Calculations on the iron indium oxide FeInO3 [R32] (at 4 GPa) with r²SCAN yield a computed minimum direct band gap of 1.932 eV.

With mBJ, we obtain for Y2OTe2 [P-6m2] (+2% strain along the [0001] axis, no transverse cell relaxation) a computed minimum direct band gap of 1.357 eV.

With optB88-vdW, we obtain for Ge2SiN4 [R3m] (+4.5% biaxial strain in the (11-20) plane) a computed minimum direct band gap of 1.319 eV.

With HSE06@PBE, we obtain for HfF2I2 [Cmmm] (uniaxial strain ε = +1.6% along [100]) a computed minimum direct band gap of 2.956 eV.

Calculations on the scandium gallium nitride Sc2GaN3 [P-3m1] with GW (G0W0 from PBE) yield a computed minimum direct band gap of 3.088 eV.

With r²SCAN, we obtain for vacancy-ordered double perovskite Cs2SnCl6 (at 0.5 GPa) a computed minimum direct band gap of 3.136 eV. As measured, Cs2SnCl6 (Fm-3m) at ambient pressure has an optical gap of 4.89 eV (powder, diffuse reflectance).

With GGA-PBE, we obtain for SnSi2O6 [C2] (uniaxial strain ε = -3% along [100]) a computed minimum direct band gap of 3.615 eV.

Calculations on a sheet of WMoS2Se2 (+0.8% biaxial strain in its plane) with r2SCAN+rVV10 yield a computed minimum direct band gap of 1.663 eV.

Calculations on the yttrium scandium gallium nitride Y3Sc2GaN6 [P3m1] (same cell size and shape as Y3Sc2InN6) with GGA-PBEsol yield a computed minimum direct band gap of 0.912 eV.

Calculations on La2ScAlO6 [P4/mmm] with HSE yield a computed minimum direct band gap of 4.364 eV.

Calculations on defect chalcopyrite HgGa2S4 [I-4] (+1% uniaxial strain along [001]) with HSE06@PBE yield a computed minimum direct band gap of 2.678 eV. When unstrained HgGa2S4 (thiogallate, I-4) is measured, the smallest direct gap is 2.84 eV (300 K, optical).

Calculations on gamma-InSe [R3m] (+1.6% uniaxial strain along [11-20]) with HSE06+D3(BJ)-ATM yield a computed minimum direct band gap of 0.890 eV. In experiments on unstrained InSe (rhombohedral, R3m), the smallest direct gap is 1.35 eV.